BaCaZn in I4mm by PET-OMAD-S (machine-learned potential) -> elastic constant C44 12.81 GPa, Poisson's ratio (Hill average) 0.217, longitudinal speed of sound in a polycrystal 3.060 km/s, transverse speed of sound in a polycrystal 1.839 km/s, elastic Debye temperature 186.4 K
defect chalcopyrite manganese thiogallate by PBEsol (remark: without LO-TO splitting) -> highest zone-center phonon frequency 353 cm⁻¹
tetragonal Nb2AlSb3 in P-4m2 by PBEsol -> density of states within about 0.2 eV of the Fermi level 0.242 states/eV per atom, shear modulus (Hill average) 85.64 GPa, Young's modulus (Hill average) 209.6 GPa, elastic constant C11 213.8 GPa, elastic constant C12 92.75 GPa, elastic constant C13 63.61 GPa
K2BeGeTe4 in I-4 by r²SCAN -> mean electron effective mass 2.86 electron masses
tetragonal WPd2Ag in P4/mmm, -0.75% equibiaxial strain in (001) by EAM (force field) -> volume 16 Å³ per atom
NaAlSe2 in C2 by PBEsol -> volume 37 Å³ per atom [measured: NaAlSe2 (C2/c): volume 24.88 Å³/atom (diffraction)]
cubic YNi3Al4 in Im-3m by BEEF-vdW -> volume 15 Å³ per atom
tetragonal Fe6ZnSi in P4/mmm by r²SCAN -> lowest optical phonon at the zone centre (negative if imaginary) 67.50 cm⁻¹
alpha-germanium selenide in Pnma, -1% equibiaxial strain in (001) by r2SCAN+rVV10 -> calculated smallest direct gap 1.027 eV [measured: unstrained GeSe (Pnma): smallest direct gap 1.15 eV (single crystal, room-temperature absorption)]
tetragonal TaWRu6 in P4/mmm by HSE06 -> calculated band gap 0.0 eV
trigonal Ga2AlPAs2 in P3m1 by PET-OMat-S (machine-learned potential) -> lowest optical phonon at the zone centre (negative if imaginary) 53.63 cm⁻¹, mean lattice thermal conductivity at 300 K 28.75 W/(m K), lattice thermal conductivity across the c axis at 300 K 31.62 W/(m K), lattice thermal conductivity along the c axis at 300 K 23.00 W/(m K), mean lattice thermal conductivity at 300 K with a single isotope of each element 29.17 W/(m K)
triclinic Na2InBiIBr5 in P1 by PBEsol -> volume 35 Å³ per atom